ZnAu2Lu (Fm-3m)
functional: r2SCAN meta-GGA
computed band gap: 0.0 eV

Au3Fe (P4/mmm)
functional: r2SCAN meta-GGA
computed band gap: 0.0 eV

K2CsSb (Fm-3m)
functional: DD-r²SCANH with spin-orbit coupling
computed band gap: 2.2 eV
measured: band gap = 1.0 eV (cubic, p-type photocathode)

SnCuNaSe2 (P4/nmm)
functional: HSE06 hybrid DFT
computed band gap: 0.7 eV

Cu5YS4 (C2/m), non-spin-polarized
functional: DFT (PBE)
computed band gap: 1.0 eV

CrAt3 (P-31c)
functional: r²SCAN+rVV10
computed band gap: 0.9 eV

CuCrO(PO4) (C2/c)
functional: PBE+U
computed band gap: 0.4 eV

BeHPO4·6H2O (P1)
functional: r²SCAN+rVV10
computed band gap: 5.7 eV

ThNF (R-3m)
functional: HSE06 hybrid DFT
computed band gap: 3.3 eV
measured: band gap = 3.0 eV (approximate experimental value)

GeSb4Te4 (P-3m1)
functional: HSE06 hybrid DFT
computed band gap: 0.0 eV

PtCa4O6 (R-3c)
functional: r2SCAN meta-GGA
computed band gap: 2.9 eV

TlAgTe (Pnma)
functional: r2SCAN meta-GGA
computed band gap: 0.9 eV

CeKCs2I6 (I4/m)
functional: r²SCAN+U
computed band gap: 2.1 eV

CrAlAg2O4 (R-3m)
functional: r²SCAN+U
computed band gap: 1.8 eV

Ir3Ca2Li (P6_3/mmc)
functional: r2SCAN meta-GGA
computed band gap: 0.0 eV

Hg5TlBr11 (C2/m)
functional: HSE06 hybrid DFT
computed band gap: 3.2 eV

RuCuLiF6 (C2)
functional: r²SCAN+rVV10
computed band gap: 0.2 eV

CsFrSe2 (R3m)
functional: HSE06 hybrid DFT
computed band gap: 2.5 eV

YAc3Te6 (P21/m)
functional: r²SCAN+rVV10
computed band gap: 0.6 eV

VTl2O3 (P2_1/m)
functional: r²SCAN+U
computed band gap: 0.6 eV

BaPb2F6 (P3)
functional: DD-r²SCANH with spin-orbit coupling
computed band gap: 6.5 eV

Ac3NS3 (R3c)
functional: HSE06 hybrid DFT
computed band gap: 3.3 eV

CuKO (I4/mmm)
functional: HSE06 hybrid DFT
computed band gap: 2.8 eV

ordered Ge0.5Si0.5P (R3m)
functional: HSE06 hybrid DFT
computed band gap: 1.2 eV

Mn3O4 (Pbam)
functional: r²SCAN+U
computed band gap: 1.0 eV

Chevrel-phase Mo6LaSe8
functional: DFT (PBE)
computed band gap: 0.0 eV
measured: band gap = 0 eV (Chevrel phase, a metal, no gap)

RbCsO (C2/m)
functional: r²SCAN+rVV10
computed band gap: 1.3 eV

NaAsSe2 (Cc)
functional: rev-vdW-DF2
computed band gap: 0.9 eV
measured: NaAsSe2 (Pc): optical gap = 1.87 eV (roughly, from a Tauc plot that assumes a direct gap, at room temperature, by diffuse reflectance, on a powder)

AlCuNa2P2 (Ibam)
functional: DD-RSH-CAM with spin-orbit coupling
computed band gap: 2.2 eV

Rh2MnTi (Fm-3m)
functional: DFT (PBE)
computed band gap: 0.0 eV

InLiP2Se6 (P-31c)
functional: HSE06 hybrid DFT
computed band gap: 1.9 eV

MgLiP (P6_3mc)
functional: LAK
computed band gap: 2.5 eV
measured: MgLiP (F-43m): band gap = 2.43 eV (optical)